[LDA against the same mixture] BePO3F [R3], compare: mixture: energy above the competing phase assemblage in the local-density approximation = 39 meV per atom
[r2SCAN] Fe2As [Amm2]: volume per atom = 13.4 Å^3/atom; vs experimental value: Fe2As (P4/nmm): volume = 13.10 Å³/atom (diffraction)
[r2SCAN] CrTiTe2 [P-3m1]: crystal density = 6.28 g/cm³, energy above the convex hull of competing phases = 107 meV per atom, cohesive energy = 3.72 eV per atom, N(EF) = 0.47 per eV per atom
[PBE] Cs6Na2Te [Fm-3m]: formation enthalpy = -0.29 eV per atom